First-principles data

Formula  Symmetry  Case  Functional  Remark  Average volume per atom [A^3/atom]  expt.
CrW4  No. 166  -  DFT (r2SCAN)  -  15  -
Cd3PAs  No. 67  -  DFT (PBEsol)  -  24  -
SnPbSe2  No. 166  -  DFT (PBEsol)  -  27  -
Hf3WO8  P-4m2  -  PET-OMAD-S (machine-learned potential)  -  11  -
TaPb2ScO6  No. 38  (010) biaxial strain, ε = +1.2%  SevenNet-l3i5 (machine-learned potential)  -  14  -
molybdenum(VI) oxide  No. 63  -  DFT (LDA)  -  12  MoO3 (Pnma): volume = 12.68 Å³/atom (293 K, diffraction)
Sn5S3Se7  P3m1  +3% biaxial strain in the (0001) plane  SevenNet-0+D3(BJ) (machine-learned potential)  doubtful: it relaxed to a cell whose proportions differ from the given one's by over 8%  24  -
cubic niobium monocarbide  -  at p = 3 GPa  BLYP  -  12  NbC (Fm-3m) at ambient pressure: volume = 11.16 Å³/atom (diffraction)